MN12-SX run on Cd₈STe₇ (space group Amm2) finished: computed width of the largest electronic gap close to E_F = 1.266 eV, computed occupied-unoccupied gap = 1.266 eV
HSE06 run on Lu₂Si₂O₇ (space group P2₁/m), phosphorus on the oxygen site (PO) (site 5 of 5), sublattice concentration 1/28 finished: computed width of the largest electronic gap close to E_F = 2.005 eV, computed occupied-unoccupied gap = 1.790 eV, net magnetic moment of the simulation cell (spin only) = 1 μB, largest local magnetic moment (spin contribution) = 0.356 μB [measured: undoped Lu2Si2O7 (C2/m): optical gap = 7.15 eV (10 K, exciton peak in synchrotron VUV luminescence excitation)]